AM05 gives rhombohedral elemental bismuth (R3̄m, no. 166) (+2.25% shear strain between [1-100] and [11-20]) a calculated band gap of 0.00 eV. Measurements on unstrained Bi (R-3m) find a smallest direct gap of 0.01 eV (0 K, L-point gap of a semimetal, indirect band overlap).
r²SCAN+D3(BJ) gives PbZn2O3 (Immm) a reciprocal of the direction-averaged inverse hole effective mass of 0.878 m_0.
r2SCAN gives SrMgCoGa₂ (P4/mmm, no. 123) (spins alternating (100) planes) (remark: doubtful: it includes the strain energy of another functional's geometry) an energy difference ΔE relative to the calculation started from ferromagnetic (FM) order of 100.7 meV per Co atom.
HSE06 gives AuTlCl₄ (C2/m, no. 12) (on the lattice of AuTlBr4) (remark: doubtful) an electron effective mass of 1.29 m_0.
GLLB-SC predicts that Sr4SeTe3 (Cmmm) (-2.4% uniaxial strain along [100]) (remark: doubtful) has an electron effective mass of 0.37 m_0.
SOGGA predicts that V₂MoO₈ (C2/m, no. 12) has a density of states within about 0.4 eV of the Fermi energy of 0.168 states/eV per atom.
SCAN+rVV10 predicts that half-Heusler TiNiPb (F4̄3m, no. 216) has a formation enthalpy of -0.42 eV atom⁻¹.
HSE06 predicts that TaW₇ (C2/m, no. 12) (+1.6% uniaxial strain along [100]) has a calculated band gap of 0.00 eV.
r2SCAN predicts that LaPS (Pnma) (-1.5% uniaxial strain along [100]) has a reciprocal of the direction-averaged inverse hole effective mass of 2.187 m_0, an E_strain of 2.314 meV atom⁻¹ and a uniaxial normal stress (compression negative) of -2.087 GPa.
optB86b-vdW+U gives stibivanite (Sb2VO5) (C2/c) (spins ferromagnetic) a largest atomic spin magnetic moment of 1.068 μB.
PBEsol gives H2V2O5 (C2/m) (-2.4% biaxial strain in the (001) plane) an atomic volume of 8.7 Å3/atom.
SevenNet-l3i5 (machine-learned potential) gives Cu3SbS4 (Amm2) (Imm2 order) (remark: doubtful: a label or description may not fit the structure that was computed) a ΔE vs. P4̄3m order of 55.26 meV atom⁻¹.
HSE06 gives Ti₃VCrN₅ (R3m, no. 160) (remark: doubtful) an atomic volume of 9.2 Å3/atom.
HSE06 predicts that chalcopyrite cadmium silicon diarsenide has a calculated band gap of 1.44 eV. Experiment gives it a band gap of 1.55 eV.
r2SCAN gives Ta₂IrAl₃ (P6₃/mmc, no. 194) a formation enthalpy of -0.66 eV atom⁻¹.
BLYP predicts that Fe₅Pt₃ (I4/mmm, no. 139) has a total magnetic moment per atom of 1.84 μB per atom.
LDA predicts that CaNiSi₂ (Cmcm, no. 63) has a formation enthalpy of -0.70 eV atom⁻¹.
HSE06 gives MgInAsSe (R3m) a calculated band gap of 1.32 eV.
PET-OMat-S (machine-learned potential) predicts that LaPtPdAl₂ (P4/nmm, no. 129) has a formation enthalpy of -1.02 eV atom⁻¹.
r2SCAN gives BaBi2 (Fd-3m) a density of states within about 0.2 eV of the Fermi energy of 0.574 states/eV per atom.
r2SCAN gives Ag₃TeSe₄ (Cmmm, no. 65) a unit-cell parameter a of 7.928 Å, a cell parameter along the b axis of 7.933 Å, a length of lattice vector c of 5.608 Å, a crystallographic density Dx of 7.223 g/cm³, a ⟨dNN⟩ of 2.804 Å and a minimum distance from Te to its nearest neighbors of 2.804 Å.
PBEsol predicts that PtCu3Al (Imm2) has a lowest zone-center optical phonon frequency (negative if imaginary) of 91.83 1/cm.
r2SCAN gives Zr₄Ir₇Ge₆ (Im3̄m, no. 229) an atomic volume of 16.2 Å3/atom.
PBEsol predicts that CoNiAgCu (Pmm2) has a density of states within about 0.2 eV of the Fermi energy of 1.114 states/eV per atom, a mean magnitude of the group velocity on the Fermi surface of 2.492 10⁵ m/s, a spin polarization near the Fermi level of -68.70 %, a Hill shear modulus of 57.49 GPa, a Young's modulus (Voigt–Reuss–Hill average) of 155.2 GPa and a largest atomic spin magnetic moment of 1.728 μB.
PBEsol gives Ag₃BiO₄ (P1, no. 1) an atomic volume of 14.4 Å3/atom.
HSE03 predicts that MoPdSi (Pnma, no. 62) has a calculated band gap of 0.00 eV.
HSE06 gives Rh₅PtNi₄ (P3m1, no. 156) (remark: doubtful: the cells may be in different spin or electronic states, so their differences needn't come from the stated change) a total magnetic moment per atom of 0.79 μB per atom.
DD-RSH-CAM gives xenon (Xe) (Fm3̄m, no. 225) a calculated band gap of 10.31 eV. Experimentally, Xe (solid) has a band gap of 9.28 eV (Wannier exciton series limit, exciton absorption spectra).
r2SCAN gives La₂Ir₃CuAl₄ (P4̄m2, no. 115) a density of states within about 0.2 eV of the Fermi energy of 0.688 states/eV per atom.
SevenNet-0 (machine-learned potential) predicts that Cd₅Zn₂Se₂Te₅ (R3m, no. 160) has a formation enthalpy of -0.50 eV atom⁻¹.
GFN1-xTB (tight binding) predicts that CoPdNi₂Si₄ (Pm, no. 6) (+3% biaxial strain in the (001) plane) has an atomic volume of 14.2 Å3/atom.
mBEEF predicts that C₄H₁₆Cl₆N₂Pt (Immm, no. 71) (-2.4% uniaxial strain along [100]) (remark: doubtful) has a reciprocal of the direction-averaged inverse hole effective mass of 5.100 m_0.